Computed values

Q: What does SevenNet-0 (machine-learned potential) give for AgCuIn2 [P3m1]?
A: The formation energy is 0.11 eV/atom.

Q: What does DFT-PBEsol give for cubic Cs2SiF6 [Fm-3m, cubic]?
A: The shear modulus (Hill average) is 6.99 GPa, the Young's modulus (Hill average) is 18.64 GPa, the elastic constant C11 is 27.73 GPa, the elastic constant C12 is 13.89 GPa and the elastic constant C44 is 7.04 GPa.

Q: What does PET-MAD-S 1.6+D3(BJ) (machine-learned potential) give for CuAu-ordered GaP0.5As0.5 (+2.25% (001) biaxial strain)?
A: The energy relative to the unstrained cell is 7.489 meV/atom and the mean in-plane stress, positive in tension is 2.468 GPa.

Q: What does PET-MAD-S 1.6 (machine-learned potential) give for La3ScN [Pm-3m]?
A: The formation energy is -0.57 eV/atom.

Task: estimate the DFT-PBEsol result for fluorite-type NbH2 [Fm-3m].
Answer: phonon-limited resistivity at 300 K 11.4 μΩ cm

Q: What does GW (G0W0@PBE) give for antifluorite Na2Se (+3% biaxial (001) strain at constant perpendicular cell length)?
A: The computed band gap is 3.44 eV.

Q: What does DFT-PBEsol give for α-Pt2Si?
A: The bulk modulus is 231 GPa.

Experimentally, ZnSr2N2 (I4/mmm) at ambient pressure has a volume of 19.24 Å³/atom (diffraction).
Task: estimate the PET-OMat-S (machine-learned potential) result for tetragonal ZnSr2N2 [I4/mmm, tetragonal] (10 GPa).
Answer: volume 17.3 Å³/atom

Task: estimate the rSCAN result for fluorite-type ScH2.
Answer: density of states within about 0.2 eV of the Fermi level 0.220 states/eV per atom and mean Fermi velocity 5.963 10⁵ m/s

Task: estimate the DFT-PBEsol result for tetragonal ordered K0.5Li0.5I [P4/mmm, tetragonal].
Answer: bulk modulus 15 GPa

Task: estimate the DFT-PBEsol result for B2 AgMg [Pm-3m, cubic] (+4.5% (001) biaxial strain).
Answer: resistivity times mean free path, ρλ (in the basal plane) 9.173 10⁻¹⁶ Ω m², resistivity times mean free path, ρλ (along c) 9.119 10⁻¹⁶ Ω m² and energy relative to the unstrained cell 17.90 meV/atom

Q: What does DFT-PBEsol give for ScAlN2 [R-3m] (-1.6% biaxial strain in the (0001) plane) (remark: without LO-TO splitting)?
A: The highest zone-center phonon frequency is 701 cm-1.

Task: estimate the DFT (LDA) result for NaCl-type BaTe.
Answer: computed smallest direct gap 1.783 eV

Task: estimate the DFT-PBEsol result for trigonal ordered Ge0.25Si0.75 [P3m1, trigonal] (-1.6% (0001) biaxial strain).
Answer: energy relative to the unstrained cell 7.357 meV/atom and mean in-plane stress, positive in tension -3.621 GPa

Q: What does WC give for hcp La [P6_3/mmc, hexagonal] (-2.25% (10-10) biaxial strain) (remark: doubtful)?
A: The mean Fermi velocity is 3.061 10⁵ m/s.

In experiments on LiCl (Fm-3m), the optical gap is 8.6 eV (lowest absorption peak).
Task: estimate the optB88-vdW result for B1 LiCl.
Answer: computed band gap 6.42 eV

Task: estimate the DFT-PBEsol result for hexagonal Nb2TaZrN4 [P-6m2, hexagonal].
Answer: volume 10.7 Å³/atom

Task: estimate the DFT-PBE result for AuPd2In [P-3m1] (remark: doubtful).
Answer: mean Fermi velocity 6.397 10⁵ m/s

Experiment gives unstrained PtSn (P63/mmc) a volume of 19.91 Å³/atom (diffraction).
Task: estimate the DFT-PBE result for NiAs-type PtSn [P63/mmc] (-2.4% biaxial strain in the (0001) plane).
Answer: volume 20.6 Å³/atom

Task: estimate the DFT-PBEsol result for hexagonal Li3P (+1.5% (11-20) biaxial strain).
Answer: computed band gap 0.59 eV

Task: estimate the WC result for cubic AuCaSb [F-43m, cubic] (fixed CaAuBi cell).
Answer: density of states within about 0.2 eV of the Fermi level 0.088 states/eV per atom

In the lab, HfO2 (P21/c) shows a volume of 11.53 Å³/atom (diffraction).
Q: What does DFT-PBEsol give for monoclinic HfO2 [P2_1/c, monoclinic] (remark: doubtful)?
A: The volume is 11.3 Å³/atom.

Task: estimate the rVV10 result for hexagonal NbTa2N3 [P-6, hexagonal].
Answer: computed band gap 0.00 eV

Task: estimate the PBE+D3(BJ) result for rhombohedral Al2NP [R3m, rhombohedral] (-0.8% (0001) biaxial strain).
Answer: shear modulus (Hill average) 56.55 GPa, Young's modulus (Hill average) 146.5 GPa, energy relative to the unstrained cell 1.404 meV/atom, mean in-plane stress, positive in tension -1.734 GPa and Poisson's ratio (Hill average) 0.295